First-principles data

According to a learned potential, Reuss's bound at 300 K, on a structure that the potential relaxed and DFT didn't, tetragonal BC$_2$Sc$_2$ [I4/mmm] has a MLIP-predicted bulk modulus (Reuss average) at 300 K of 147.1 GPa.
According to DFT-HSE06, orthorhombic Mg$_2$O$_3$Zn [Immm] has a formation energy from the elements of -2.3 eV atom⁻¹.
According to derived from a search for surface states (r2SCAN), tetragonal Ga$_2$SiTe [I$\bar{4}$2d] has a semi-local surface gap normalised to the bulk value, E$_g$,surf/E$_g$,bulk of 75 %.
According to DFT-r2SCAN, a (01$\bar{1}$2)-oriented surface of trigonal N$_3$YZr$_2$ [P$\bar{3}$m1] (remark: on (01−12), O next to Zr, H to N) has a H$_2$O dissociated-state energy with the fragments next to each other (r2SCAN meta-GGA) of -1.18 eV.
According to r2SCAN+rVV10, cubic Ga$_{12}$MgY$_4$ [Im$\bar{3}$m] has a bulk modulus B$_0$ of 77 GPa.
According to DFT-r2SCAN, a (0 1 0)-oriented surface of orthorhombic Li$_2$S$_2$SeSn [Cmc2$_1$] has a surface energy σ of 0.4 J m-2.
According to DFT-r2SCAN, the (213) surface of FePt2Cu [I4/mmm] has a WF of 4.8 eV.
According to the study of doping limits (r2SCAN, against HSE06's band edges), NaTiBO4 [I-4] has a p-type dopability limit above the valence band edge of 2.20 eV.
According to the study of a defect in DD-RSH-CAM (with r2SCAN+rVV10's lattice and size correction), interstitial H in PbGe3Se4 [Pm] has an E$_A$ − E$_{VBM}$ of the defect (DD-RSH-CAM) of 0.97 eV, a min(E$_T$ − E$_V$, E$_C$ − E$_T$) for the deepest defect level in DD-RSH-CAM of 0.14 eV, a DD-RSH-CAM donor ionization energy of interstitial hydrogen (level below E$_C$) of 0.14 eV and a H⁺ interstitial formation energy for E$_F$ at the top of the valence band (DD-RSH-CAM, chemical potential set by H$_2$ gas) of 0.35 eV.
At the an optimally tuned hybrid (PBE-based) level, orthorhombic MgB$_7$ (magnesium heptaboride) [Imma] shows a theoretical band gap indirectness (E$_{dir}$ − E$_g$) from the optimally tuned hybrid of 0.32 eV, a tuned SR EXX fraction of 20.3 % and a ⟨r²⟩ − ⟨r⟩² of the Wannier function used for tuning of 2.34 Å².
At the r2SCAN+rVV10 level, monoclinic SO$_3$ (sulfur trioxide) [P2$_1$/c] shows a V/N of 13 Å^3/atom. As measured, it has a volume of 13.78 Å³/atom (diffraction).
At the DFT-r2SCAN level, a (0 1 0)-oriented surface of monoclinic O$_8$Sb$_2$Zn$_3$ [C2/c] shows a surface energy σ of 1.0 J m-2.
According to DFT-r2SCAN, a dilute solid solution of gallium in orthorhombic AlCHf$_3$ [Cmcm] has a solution energy of Ga of -1.51 eV, a gallium solution energy E$_{sol}$ at saturation of 0.02 eV and a change in supercell volume due to one Ga atom of -1.7 Å^3.
According to DFT-r2SCAN, trigonal BiHgSb [P3m1] has a net spin moment of 0.0 μB per atom.
According to r2SCANh, Sr8Pt8Te7SeO48 [P312] has a net spin moment of 0.0 μB per atom.
According to r2SCAN+rVV10, orthorhombic Ca$_2$IrO$_5$ [Pnma] has a shear modulus μ of 57 GPa and a Young's modulus E of 144 GPa.
According to r2SCAN+U+rVV10, rhombohedral GeO$_3$Ti [R$\bar{3}$] has a crystallographic density D$_x$ of 4.05 g/cm³ and an energy above the convex hull of competing phases of 119 meV atom⁻¹.
According to RPBE, a (1 0 1)-oriented surface of tetragonal AgCuSe$_4$SnZn [I$\bar{4}$] (remark: relaxed again to a volume 9% larger than its try's) has a H adsorption energy (RPBE) of 0.52 eV.
At the DFT-r2SCAN level, Nd5AsS4 [I4/mmm, tetragonal] shows a formation energy from the elements of -2.2 eV atom⁻¹.
At the a search for surface states (r2SCAN+rVV10) level, Cu2MgSiTe4 [I-42m, tetragonal] (face: (1 0 2)) shows a theoretical combined extension of occupied and unoccupied surface states into the gap of 0.72 eV, a theoretical extension of filled surface states into the gap from the valence band edge of 0.00 eV and a theoretical extent of unoccupied surface states into the band gap of 0.72 eV.
According to QSGW with the vertex, dehydroxylated pyrophyllite (Al2Si4O11) [P-1] has a fundamental gap from vertex-corrected quasiparticle self-consistent GW of 9.12 eV and a vertex-corrected QSGW direct band gap of 9.12 eV.
At the DFT-r2SCAN level, Heusler Ag$_2$LiSn [Fm$\bar{3}$m] shows a shear modulus μ of 20 GPa and a Young's modulus E of 55 GPa.
At the the study of doping limits (r2SCAN, against HSE06's band edges) level, Li2BeSiO4 [Pc] shows an upper limit of the Fermi level under n-type doping, measured down from the CBM of 2.08 eV and a p-type dopability limit above the valence band edge of 1.33 eV.
According to DFT-r2SCAN, ScFeCo2 [R-3m] has a crystallographic density D$_x$ of 6.68 g/cm³, an energy above the convex hull of competing phases of 41 meV atom⁻¹, a cohesive energy of 4.76 eV atom⁻¹ and an electronic density of states at the Fermi level N(E$_F$) of 0.66 per eV per atom.
At the r2SCAN+rVV10 level, monoclinic H$_3$NRb$_2$Sn$_2$ [P2$_1$/c] shows a net spin moment of 0.0 μB per atom.
At the DFT-r2SCAN level, Cd2Nb2O7 [Fd-3m] shows a net spin moment of 0.0 μB per atom.
According to the study of doping limits (r2SCAN+rVV10, against HSE06's band edges), monoclinic S$_4$Sn$_3$ [C2/m] has an upper limit of the Fermi level under n-type doping, measured down from the CBM of 0.086 eV.
According to DFT-r2SCAN, interstitial H in SrLa4Pt4 [I4/m] (remark: in a cell of 9 atoms) has a binding energy of a single interstitial H atom of 0.51 eV and a volume change on inserting one H atom of -10.9 Å^3.
At the DFT-r2SCAN level, cubic GdRhTe [F$\bar{4}$3m] shows a bulk modulus B$_0$ of 103 GPa.
According to r2SCAN+rVV10, orthorhombic Ag$_2$BaLi$_5$ [Immm] has a crystallographic density D$_x$ of 3.39 g/cm³, an energy above the convex hull of competing phases of 27 meV atom⁻¹, a cohesive energy of 2.16 eV atom⁻¹ and an electronic density of states at the Fermi level N(E$_F$) of 0.46 per eV per atom.
At the DFT-r2SCAN level, a (3 1 0)-oriented surface of tetragonal Hf$_3$Si$_2$ [P4/mbm] shows a WF of 3.9 eV.
According to DD-r2SCANH with spin-orbit coupling, ZrW2O8 [P213] has a theoretical band gap of 6.7 eV. In experiments on it, the optical gap is 4.0 eV (at an unstated temperature).